First-principles data

gamma-indium monoselenide in #160, freestanding sheet, 3 layers thick by r²SCAN -> calculated bandgap 1.2 eV [lab value: InSe (gamma, layered, R3m): optical gap = 1.69 eV (few layers, 3 layers, 300 K, photoluminescence)]
S1 Te1 W1 in #156, As_Te defect (site 1 of 4), 1 of 12 replaced by r2SCAN+D3(BJ) -> cell parameter a 3.323 Å, c-axis lattice parameter 26.50 Å, ⟨d_NN⟩ (dopant site, 3-fold coordination) 2.550 Å, relative change in volume per atom -1.370 %
magnesium gallium aluminum oxide (Mg2Ga3AlO8) in #8, V_Ga^0 defect (4-fold site), supercell size: 28 atoms by GGA-PBE -> net spin magnetic moment per cell 3 Bohr magnetons, maximum site-projected spin moment 0.477 Bohr magnetons
gallium(III) arsenide, (10-10) thin film, roughly 10 Å in thickness, outermost As sites occupied by Sb by GGA-PBEsol -> average nearest-neighbor distance 2.467 Å, thickness between the outermost atoms 9.107 Å, distance from a substituted site to the nearest host atom in the film 2.557 Å
Cd1 Hg1 S1 Te1 in #160, Sb_Te defect, 1 of 7 replaced by r²SCAN (remark: doubtful) -> net spin magnetic moment per cell 0.250 Bohr magnetons, maximum site-projected spin moment 0.047 Bohr magnetons
indium gallium selenide (InGaSe2) in #186, Sn_Ga defect, -1.5% biaxial strain in the (0001) plane, 1/8 doping by PBE+D3(BJ) -> cell parameter a 3.831 Å, c-axis lattice parameter 16.59 Å, ⟨d_NN⟩ (dopant site, 4-fold coordination) 2.694 Å, relative change in volume per atom -0.109 %
niobium tungsten molybdenum sulfide (NbWMo2S8) in #25, Br_S defect (next to 1 Mo and 2 Nb), 1 of 16 replaced by rev-vdW-DF2 -> near-Fermi-level density of states (DOS, window half-width ≈ 0.4 eV) 0.199 states/eV per atom
chromium(II,III) fluoride in #15, Cu_i^0 defect, Cr-rich limit, 28-atom supercell by r²SCAN (remark: doubtful) -> E_f 3.1 eV
chromium(III) oxychloride, freestanding sheet by GGA-PBEsol -> cell parameter a 3.163 Å, lattice constant b 3.840 Å, thickness between the outermost atoms 5.050 Å
Au2InGa2, (0001) film, about 13 Å thick (on the ordered crystal's own axes), with Ge for the outermost Ga by LDA -> work function 4.6 eV
CsCl-type nickel monoaluminide, V_Ni^0 defect, supercell size: 32 atoms by r²SCAN -> near-Fermi-level density of states (DOS, window half-width ≈ 0.4 eV) 0.417 states/eV per atom
tungsten molybdenum oxide (WMoO6) in #4, Ta_W defect, 1 of 4 replaced by GGA-PBEsol -> cell parameter a 3.892 Å, lattice constant b 7.579 Å, c-axis lattice parameter 7.621 Å, ⟨d_NN⟩ (dopant site, 6-fold coordination) 1.977 Å, relative change in volume per atom 1.831 %